Simulation summary

compound	space group	case	method	remark	result	measured
HfMnO₄ (hafnium manganese oxide)	P2/c	neutral Mn vacancy, 24-atom supercell	DFT-PBEsol	not the ground state	net spin moment of the cell 5 μB; largest spin moment on one atom 1.990 μB	-
zirconium diboride	P3̄m1	-	SOGGA	-	density of states within about 0.4 eV of the Fermi level 0.096 states/eV per atom	-
GaAl₂N₃ (gallium aluminum nitride)	P31m	(101̄0) surface, 14.1 Å slab	sX-LDA	-	calculated smallest direct gap 3.514 eV	GaAl2N3 (alloy, P63mc): band gap = 4.87 eV (film, optical transmittance and reflectance)
α-ThSi2-type LaGe2	I41/amd	Al substituting for Ge, 1 in 20	DFT (r2SCAN)	-	substitution energy 0.0 eV	-